Compound & Space group & experimental value & Functional & Remark & Result \\
\hline
orthorhombic Ba$_4$LaCrTi$_4$O$_{15}$ & Cmmm, orthorhombic & - & r2SCAN+U shifted to the HSE06 gap & - & static index of refraction (electronic only) 2.27; ion-clamped dielectric constant 5.16; n(589 nm) 2.36; birefringence Δn at long wavelengths 0.023; double refraction for 589 nm light 0.034; Abbe number V$_d$ 17 \\
monoclinic Sr$_2$CaMgSe$_4$ & P2/m, monoclinic & - & r2SCAN+rVV10 shifted to the HSE06 gap & - & static index of refraction (electronic only) 2.26; ion-clamped dielectric constant 5.12; n(589 nm) 2.38; birefringence Δn at long wavelengths 0.007; double refraction for 589 nm light 0.010; Abbe number V$_d$ 15 \\
triclinic Sr$_3$ZnCoO$_6$ & P-1, triclinic & - & r2SCAN+U shifted to the HSE06 gap & - & static index of refraction (electronic only) 2.13; ion-clamped dielectric constant 4.52; n(589 nm) 2.24; birefringence Δn at long wavelengths 0.109; double refraction for 589 nm light 0.143; Abbe number V$_d$ 11 \\
rhombohedral Li$_3$PaNp$_3$S$_8$ & R-3m, rhombohedral & - & r2SCAN shifted to the HSE06 gap & - & static index of refraction (electronic only) 2.54; ion-clamped dielectric constant 6.45; n(589 nm) 3.08; birefringence Δn at long wavelengths 0.408; double refraction for 589 nm light 1.286; direct absorption onset at α = 1 μm⁻¹ 1.65 eV \\
LiPu(HF2)2F2 & P21/c & - & r2SCAN shifted to the HSE06 gap & - & static index of refraction (electronic only) 1.47; ion-clamped dielectric constant 2.15; n(589 nm) 1.48; birefringence Δn at long wavelengths 0.057; double refraction for 589 nm light 0.058; Abbe number V$_d$ 81 \\
monoclinic Rb$_2$CaSn$_2$S$_4$ & C2/m, monoclinic & - & r2SCAN+rVV10 shifted to the HSE06 gap & - & static index of refraction (electronic only) 2.56; ion-clamped dielectric constant 6.53; n(589 nm) 2.90; birefringence Δn at long wavelengths 0.529; double refraction for 589 nm light 1.408; direct absorption onset at α = 1 μm⁻¹ 1.53 eV \\
K3Ga2(PO4)3 & Pna21 & - & r2SCAN shifted to the HSE06 gap & - & static index of refraction (electronic only) 1.53; ion-clamped dielectric constant 2.33; n(589 nm) 1.54; birefringence Δn at long wavelengths 0.009; double refraction for 589 nm light 0.009; Abbe number V$_d$ 74 \\
Ba8Te4Se3S & R-3m & - & r2SCAN+rVV10 shifted to the HSE06 gap & - & static index of refraction (electronic only) 2.27; ion-clamped dielectric constant 5.15; n(589 nm) 2.45; birefringence Δn at long wavelengths 0.006; double refraction for 589 nm light 0.002; direct absorption onset at α = 1 μm⁻¹ 2.70 eV \\
tetragonal CsRbIn$_2$Cl$_8$ & I-4, tetragonal & - & r2SCAN+rVV10 shifted to the HSE06 gap & - & static index of refraction (electronic only) 1.65; ion-clamped dielectric constant 2.73; n(589 nm) 1.68; birefringence Δn at long wavelengths 0.008; double refraction for 589 nm light 0.008; Abbe number V$_d$ 39 \\
Rb₂CeCu₂Se₄ & C2/m & - & r2SCAN+rVV10 shifted to the HSE06 gap & - & static index of refraction (electronic only) 2.63; ion-clamped dielectric constant 6.93; n(589 nm) 3.00; birefringence Δn at long wavelengths 0.575; double refraction for 589 nm light 0.991; direct absorption onset at α = 1 μm⁻¹ 1.33 eV \\
orthorhombic CaLa$_2$S$_4$ & Pnma, orthorhombic & CaLa2S4 (I-43d): refractive index = 2.6 (single crystal, long-wavelength electronic limit n_inf, extrapolated) & r2SCAN+rVV10 shifted to the HSE06 gap & - & static index of refraction (electronic only) 2.35; ion-clamped dielectric constant 5.53; n(589 nm) 2.49; birefringence Δn at long wavelengths 0.050; double refraction for 589 nm light 0.056; direct absorption onset at α = 1 μm⁻¹ 3.12 eV \\
orthorhombic GeSb$_2$Te$_4$ & Pbam, orthorhombic & GeSb2Te4 (amorphous): refractive index = 4.1 (film, at 650 nm) & r2SCAN+rVV10 shifted to the HSE06 gap & - & static index of refraction (electronic only) 4.27; ion-clamped dielectric constant 18.3; n(589 nm) 4.52; birefringence Δn at long wavelengths 0.463; double refraction for 589 nm light 0.189; direct absorption onset at α = 1 μm⁻¹ 1.04 eV \\
AgSbH2Cl8 & C2/m & - & r2SCAN+rVV10 shifted to the HSE06 gap & - & static index of refraction (electronic only) 1.82; ion-clamped dielectric constant 3.32; n(589 nm) 1.88; birefringence Δn at long wavelengths 0.091; double refraction for 589 nm light 0.102; direct absorption onset at α = 1 μm⁻¹ 2.56 eV \\
triclinic CsSrCo$_2$Br$_8$ & P-1, triclinic & - & r2SCAN+U+rVV10 shifted to the HSE06 gap & - & static index of refraction (electronic only) 2.03; ion-clamped dielectric constant 4.12; n(589 nm) 1.76; birefringence Δn at long wavelengths 0.339; double refraction for 589 nm light 0.447; direct absorption onset at α = 1 μm⁻¹ 1.02 eV \\
tetragonal Fr$_3$Na(O$_2$)$_4$ & I-42m, tetragonal & - & r2SCAN shifted to the HSE06 gap & - & static index of refraction (electronic only) 1.57; ion-clamped dielectric constant 2.46; n(589 nm) 1.61; birefringence Δn at long wavelengths 0.036; double refraction for 589 nm light 0.036; direct absorption onset at α = 1 μm⁻¹ 2.55 eV \\
tetragonal NaLi$_2$TlI$_4$ & I-42m, tetragonal & - & r2SCAN+rVV10 shifted to the HSE06 gap & - & static index of refraction (electronic only) 1.85; ion-clamped dielectric constant 3.41; n(589 nm) 1.91; birefringence Δn at long wavelengths 0.031; double refraction for 589 nm light 0.035; Abbe number V$_d$ 18 \\
monoclinic RbCoHfS$_3$ & P2$_1$/m, monoclinic & - & r2SCAN shifted to the HSE06 gap & - & static index of refraction (electronic only) 2.60; ion-clamped dielectric constant 6.77; n(589 nm) 2.64; birefringence Δn at long wavelengths 0.573; double refraction for 589 nm light 0.622; direct absorption onset at α = 1 μm⁻¹ 1.36 eV \\
AgCrHfS4 & P2 & - & r2SCAN shifted to the HSE06 gap & - & static index of refraction (electronic only) 2.85; ion-clamped dielectric constant 8.13; n(589 nm) 3.35; birefringence Δn at long wavelengths 0.220; double refraction for 589 nm light 0.463; direct absorption onset at α = 1 μm⁻¹ 2.19 eV \\
orthorhombic PbInBr$_2$Cl & Cmcm, orthorhombic & - & r2SCAN shifted to the HSE06 gap+SOC & - & static index of refraction (electronic only) 2.33; ion-clamped dielectric constant 5.42; n(589 nm) 2.54; birefringence Δn at long wavelengths 0.175; double refraction for 589 nm light 0.243; direct absorption onset at α = 1 μm⁻¹ 2.42 eV \\
monoclinic HgC$_4$N$_2$H$_4$Br$_2$ & C2/m, monoclinic & - & r2SCAN+rVV10 shifted to the HSE06 gap & - & static index of refraction (electronic only) 1.95; ion-clamped dielectric constant 3.80; n(589 nm) 2.02; birefringence Δn at long wavelengths 0.214; double refraction for 589 nm light 0.251; Abbe number V$_d$ 17 \\
Y6CoI10 & P-1 & - & r2SCAN+rVV10 shifted to the HSE06 gap & - & static index of refraction (electronic only) 2.60; ion-clamped dielectric constant 6.78; n(589 nm) 2.36; birefringence Δn at long wavelengths 0.144; double refraction for 589 nm light 0.470; direct absorption onset at α = 1 μm⁻¹ 0.76 eV \\
monoclinic NaLi$_2$Bi$_3$S$_6$ & C2/m, monoclinic & - & r2SCAN shifted to the HSE06 gap+SOC & - & static index of refraction (electronic only) 3.14; ion-clamped dielectric constant 9.89; n(589 nm) 3.88; birefringence Δn at long wavelengths 0.230; double refraction for 589 nm light 0.612; direct absorption onset at α = 1 μm⁻¹ 1.53 eV \\
Li$_2$WO$_4$-I & - & refractive index = 1.658 (powder, at 589 nm, in the basal plane, grain immersion) & r2SCAN shifted to the HSE06 gap & - & static index of refraction (electronic only) 1.76; ion-clamped dielectric constant 3.08; n(589 nm) 1.78; birefringence Δn at long wavelengths 0.004; double refraction for 589 nm light 0.004; Abbe number V$_d$ 41 \\
Dy2Ru2O7 & Fd-3m & - & r2SCAN shifted to the HSE06 gap & 4f levels left out & static index of refraction (electronic only) 2.57; ion-clamped dielectric constant 6.63; n(589 nm) 2.90; direct absorption onset at α = 1 μm⁻¹ 1.86 eV; theoretical onset energy in excess of the band gap E$_g$ 0.29 eV; direct absorption onset at α = 10 μm⁻¹ 2.04 eV \\